Calculated properties

Compound	Symmetry	System	Method	V/N [Å³ per atom]	measured
Rb3SbF6	R3	(0001) plane strained biaxially by -1%	r2SCAN	20.2	-
Ge3Sn8C	P3m1	+1.5% biaxial strain in the (0001) plane	PET-OMat-S (machine-learned potential)	30.6	-
Cd3SeTe2	C2/c	-	MACE-MPA-0 (machine-learned potential)	27.8	-
Na2FeBr4	Cmmm	spins parallel	LDA	25.8	-
CuAu-ordered CuInS2	-	under uniaxial strain of -0.5% in the [110] direction	PBEsol	20.8	unstrained CuInS2 (I-42d): volume 21.22 Å³/atom (diffraction)
Ag2PbSnO4	P-6m2	-	PBEsol	16.4	-
VOF	P41212	-	MACE-MPA-0 (machine-learned potential)	11.5	-
ordered GeSe0.5Te0.5	Pmn21	-	rev-vdW-DF2	26.1	-